According to r2SCAN+U, LiAlV2O4 in P2/m has a theoretical lowest direct bandgap of 1.95 eV.
According to HSE, vanadium pentoxide (V2O5) in P21/m, no. 11 has a theoretical lowest direct bandgap of 3.51 eV. As measured, V2O5 (Pmmn) has a smallest direct gap of 2.3 eV (powder, diffuse reflectance).
At the r2SCANh level, VTcO4 in I41md, no. 109 shows a theoretical lowest direct bandgap of 1.26 eV, a ρ of 5.69 g/cc and a signed distance to the hull of all other phases (positive above) of -4 meV per atom.
According to HSE, KMnMoO4F in C2/c, no. 15 has a theoretical lowest direct bandgap of 4.06 eV, a theoretical Eg (with SOC) of 4.02 eV, a ρ of 3.55 g/cc and a signed distance to the hull of all other phases (positive above) of -20 meV per atom.
According to HSE, MgPt3O4 in Cmmm, no. 65 has a theoretical lowest direct bandgap of 1.07 eV.
At the r²SCAN level, BaYCuO3 in C2/c, no. 15 shows a theoretical lowest direct bandgap of 2.76 eV.
According to HSE, tetragonal barium cyanamide has a theoretical lowest direct bandgap of 4.03 eV.
At the r²SCAN level, CrO3 in Ama2 shows a theoretical lowest direct bandgap of 2.45 eV. Experimentally, it has an optical gap of 2.0 eV (crystalline).
According to HSE, KNaRuO4 in Pna21, no. 33 has a theoretical lowest direct bandgap of 2.51 eV.
According to HSE, Li3CaCuTe3 in P21/m, no. 11 has a theoretical lowest direct bandgap of 2.61 eV.
At the HSE level, Cs2AgBi in Cmcm, no. 63 shows a theoretical lowest direct bandgap of 1.46 eV and a theoretical Eg (with SOC) of 1.16 eV.
According to HSE, GeTcO4 in Pmn21, no. 31 has a theoretical lowest direct bandgap of 2.66 eV, a ρ of 6.41 g/cc and a signed distance to the hull of all other phases (positive above) of 24 meV per atom.
At the HSE level, Tc2ZnSi3 in P4mm, no. 99 shows a theoretical lowest direct bandgap of 1.03 eV.
According to HSE, wurtzite aluminum nitride in P63mc, no. 186 has a theoretical lowest direct bandgap of 5.62 eV, a ρ of 3.28 g/cc and a signed distance to the hull of all other phases (positive above) of -1506 meV per atom. Experiment gives it a band gap of 6.05 eV (2H, direct) and a density of 3.23 g/cm³ (298 K).
According to HSE, ZnFe2S4 in Pc, no. 7 has a theoretical lowest direct bandgap of 2.28 eV, a ρ of 3.35 g/cc and a signed distance to the hull of all other phases (positive above) of 63 meV per atom.
According to HSE, La2Re3O9 in P63/m, no. 176 has a theoretical lowest direct bandgap of 2.57 eV, a ρ of 8.82 g/cc and a signed distance to the hull of all other phases (positive above) of 110 meV per atom.